NaPS2 (C2/c) | r²SCAN | mean atomic volume 22 Å³ per atom
NiWF6 (R-3, no. 148) | HSE | mean atomic volume 14 Å³ per atom
Zn3TeS2 (I2_12_12_1, no. 24), +3% biaxial strain in the (001) plane | MACE-MPA-0 (machine-learned potential) | mean atomic volume 22 Å³ per atom
FeSi2 (P4/mmm) | r²SCAN | mean atomic volume 12 Å³ per atom [lab value: volume 12.47 Å³/atom (diffraction)]
SrCaAuP (F-43m, no. 216) | vdW-DF-C09 | mean atomic volume 24 Å³ per atom
V2SSe2Te (P3m1, no. 156) | rVV10 | mean atomic volume 22 Å³ per atom
Pd5PtAg2 (P2/m, no. 10) | PET-OMAD-S (machine-learned potential) | mean atomic volume 15 Å³ per atom
Pt8Ag (I4/mmm, no. 139) | GGA-PBEsol | mean atomic volume 15 Å³ per atom
TaRh2Al (P4/mmm) | SCAN+rVV10 | mean atomic volume 14 Å³ per atom
ordered InSb0.75As0.25 (Pm-3m, no. 221) | PET-OMAD-S (machine-learned potential) | mean atomic volume 26 Å³ per atom
Ba2MgCrO6 (Fm-3m) | HSE | mean atomic volume 12 Å³ per atom
Na2CaPbBr6 (R3, no. 146) | PET-OMAD-S (machine-learned potential) | mean atomic volume 32 Å³ per atom
Mg2GaSi (Amm2), -1.5% uniaxial strain along [100] | DFT-LDA | mean atomic volume 18 Å³ per atom
KRbI2O6 (Pm) | r2SCAN+rVV10 | mean atomic volume 18 Å³ per atom
MgCd2Zn2O5 (R3m, no. 160), +2% biaxial strain in the (10-10) plane | SevenNet-0+D3(BJ) (machine-learned potential) | mean atomic volume 14 Å³ per atom
Ge6SSeTe4 (P3m1) | r2SCAN+rVV10 | mean atomic volume 25 Å³ per atom